Simulation summary

## CaIrO3-type Ga2O3
SevenNet-0 (machine-learned potential) results
formation energy: -1.63 eV per atom
experiment: Ga2O3 (C2/m): formation enthalpy -1080 kJ/mol (298 K)

## orthorhombic GeSi5 [Imm2]
GLLB-SC results
remark: doubtful
electron effective mass: 0.28 electron masses

## Si2N2O [Cmc21], +1% biaxial strain in the (001) plane, other dimensions held
revPBE+D3(BJ) results
hole mass (harmonic mean over directions): 2.712 m_e
energy relative to the unstrained cell: 1.775 meV/atom
mean in-plane stress, positive in tension: 2.707 GPa

## cubic HfN [Fm-3m], constrained to the TiN lattice
r²SCAN results
density of states within about 0.2 eV of the Fermi level: 0.234 states/eV per atom
mean Fermi velocity: 13.29 10⁵ m/s

## tetragonal ZnCdSe2 [P4mm], constrained to the SnCdSe2 lattice
rev-vdW-DF2 results
mean distance to the nearest neighbour: 2.659 Å
mean distance from the Zn site to its 4 nearest neighbours: 2.633 Å

## orthorhombic WMoS4 [Pmma], under an applied pressure of 2 GPa
HSE06 results
calculated band gap: 1.14 eV
experiment: WMoS4 (alloy, P63/mmc) at ambient pressure: band gap 1.4 eV (photoluminescence at ambient conditions)

## spinel MgGa2O4 [Fd-3m], under biaxial strain of -2% in the (001) plane
PBEsol results
electron effective mass: 0.29 electron masses

## orthorhombic BaPbSn2O6 [Pmm2]
SevenNet-l3i5 (machine-learned potential) results
shear modulus (Hill average): 77.18 GPa
Young's modulus (Hill average): 191.9 GPa
Poisson's ratio (Hill average): 0.243
longitudinal speed of sound in a polycrystal: 5.418 km/s
transverse speed of sound in a polycrystal: 3.155 km/s
elastic Debye temperature: 427.1 K

## Ni3In2Sb2 [C2/m]
LAK results
density of states within about 0.2 eV of the Fermi level: 0.443 states/eV per atom

## monoclinic Mo2SSe2Te [Cm], under an applied pressure of 4 GPa
PBE+D3(BJ) results
lattice constant a: 25.43 Å
lattice constant b: 3.253 Å
lattice constant c: 5.629 Å
density: 7.452 g/cm³
mean distance to the nearest neighbour: 2.504 Å
shortest distance from Mo to its first shell of neighbours: 2.405 Å

## monoclinic ZrMoO5 [Pm], under biaxial strain of +2% in the (010) plane
PBE results
hole mass (harmonic mean over directions): 1.874 m_e

## Ta3S2 [Aem2], -3% biaxial strain in the (100) plane
PBE results
longest distance from S to its first shell of neighbours: 2.560 Å
strain normal to the (100) plane: 1.667 %

## RbAgF3 [Pm-3m], started as Pm-3m
LDA results
bulk modulus: 82 GPa

## rhombohedral K4ZnP2 [R-3m]
PBEsol results
remark: doubtful
mean electronic relative permittivity: 4.733
long-wavelength refractive index (mean over directions): 2.175

## orthorhombic MnFeCo2Ni4 [Pmm2], under biaxial strain of +2.25% in the (001) plane
PBEsol results
density of states within about 0.2 eV of the Fermi level: 1.023 states/eV per atom
spin polarisation near the Fermi level: -12.68 %
largest spin moment on one atom: 2.856 μB
mean in-plane stress, positive in tension: 4.715 GPa

## hexagonal Pd2BiSn [P-6m2]
vdW-DF-cx results
volume: 21.0 Å³ per atom

## rhombohedral GeSi5N8 [R-3m], under biaxial strain of +1.5% in the (0001) plane
GFN1-xTB (tight binding) results
volume: 9.4 Å³ per atom

## orthorhombic InGaAsSb [Pmm2], under biaxial strain of +2.4% in the (001) plane
PBE results
lattice constant a: 4.465 Å
lattice constant b: 4.501 Å
lattice constant c: 6.083 Å
density: 5.178 g/cm³
mean distance to the nearest neighbour: 2.652 Å
shortest distance from Ga to its first shell of neighbours: 2.598 Å

## hexagonal MnNi2Sb [P63/mmc]
SevenNet-0 (machine-learned potential) results
elastic constant C44: 4.24 GPa
Poisson's ratio (Hill average): 0.480

## rhombohedral SnCdF4 [R-3m]
PBE results
lowest optical phonon at the zone centre (negative if imaginary): 56.17 cm⁻¹
mean electronic relative permittivity: 3.422
long-wavelength refractive index (mean over directions): 1.850
birefringence (extraordinary less ordinary index): 0.032

## orthorhombic Fe7Co [Cmmm]
PBEsol results
volume: 10.9 Å³ per atom

## rhombohedral Pb4Sn3Se7 [R-3m], under biaxial strain of +1% in the (0001) plane
vdW-DF results
calculated band gap: 0.39 eV

## GeBi2S2Te2, free-standing 2D crystal, uniaxial strain of +0.8% in the sheet plane, transverse to the shortest primitive vector
PBEsol results
lowest optical phonon at the zone centre (negative if imaginary): 36.90 cm⁻¹

## rhombohedral InGaAl2P4 [R3m], under biaxial strain of -1% in the (0001) plane
GFN1-xTB (tight binding) results
energy relative to the unstrained cell: 2.094 meV/atom
mean in-plane stress, positive in tension: -1.499 GPa

## orthorhombic HfZr2SiO8 [Pmm2]
SevenNet-0+D3(BJ) (machine-learned potential) results
remark: without LO-TO splitting
highest zone-center phonon: 720 cm⁻¹

## cubic TiSiO4 [F-43m]
B3LYP results
calculated smallest direct gap: 6.144 eV

## cubic perovskite CsCaCl3, under biaxial strain of +1.5% in the (110) plane
PBE results
remark: without LO-TO splitting
highest zone-center phonon: 233 cm⁻¹

## corundum-type In2O3 [R-3c], (0001) biaxial strain, ε∥ = +3.6%, ε⊥ = 0
PBEsol results
calculated band gap: 0.35 eV
experiment: unstrained In2O3 (corundum type, R-3c): band gap 3.0 eV (approximate)

## cubic CoPt [Pm-3m]
PBEsol results
remark: doubtful
spin polarisation near the Fermi level: -81.75 %

## rhombohedral CeO [R3m], under an applied pressure of 3 GPa
MACE-MPA-0 (machine-learned potential) results
remark: not the ground state; doubtful
volume: 19.1 Å³ per atom

## orthorhombic PtAgCuAl [Pmmm], +1.6% [010] uniaxial strain, lateral dimensions fixed
r²SCAN results
mean distance to the nearest neighbour: 2.661 Å
shortest distance from Pt to its first shell of neighbours: 2.661 Å
longest distance from Pt to its first shell of neighbours: 2.871 Å

## rhombohedral Ga3AlSb4 [R3m], +2% [0001] uniaxial strain, lateral dimensions fixed
PET-OMat-S (machine-learned potential) results
energy relative to the unstrained cell: 3.417 meV/atom
uniaxial stress, positive in tension: 1.774 GPa